Simulation summary

trigonal La₂Y₂Lu₂O₉ [P3m1] / MACE-MPA-0 (machine-learned potential) / volume per atom: 14 Å³ per atom
monoclinic Ti₃N₂O₃ [Cm], -0.5% biaxial strain in the (010) plane / DFT-r2SCAN / volume per atom: 11 Å³ per atom
V2TaWC4 [C2/m] / PET-OMat-S (machine-learned potential) / volume per atom: 10 Å³ per atom
pyrochlore AgTaO3 [Fd-3m], +2.4% biaxial strain in the (110) plane / DFT-PBE / volume per atom: 15 Å³ per atom [observed: unstrained AgTaO3 (R3c): volume = 12.10 Å³/atom (diffraction)]
fcc metallic silver / DFT-r2SCAN / volume per atom: 17 Å³ per atom [observed: volume = 17.05 Å³/atom (293 K, diffraction)]
orthorhombic SrSnO₃ (strontium tin oxide) [Imma] / SevenNet-l3i5 (machine-learned potential) / volume per atom: 14 Å³ per atom [observed: SrSnO3 (Pnma): volume = 13.07 Å³/atom (diffraction)]
orthorhombic Er₆Co₂In [Immm] / DFT-PBE / volume per atom: 24 Å³ per atom
CaZrO2I2 [P4mm], at 0.5 GPa / MACE-MPA-0+D3(BJ) (machine-learned potential) / volume per atom: 22 Å³ per atom
tetragonal Hg₂Cd [I4/mmm] / PBE+D4 / volume per atom: 23 Å³ per atom
cubic Tl₂TeI₆ [Fm3̄m] / DFT-PBEsol / volume per atom: 40 Å³ per atom [observed: Tl2TeI6 (P21/c): volume = 40.12 Å³/atom (diffraction)]
hexagonal TaWCo₆ [P6̄m2], +1.5% biaxial strain in the (0001) plane / EAM (force field) / volume per atom: 12 Å³ per atom
rock-salt indium monoarsenide, -0.8% biaxial strain in the (111) plane / GFN1-xTB (tight binding) / volume per atom: 20 Å³ per atom [observed: unstrained InAs (F-43m): volume = 27.79 Å³/atom (diffraction)]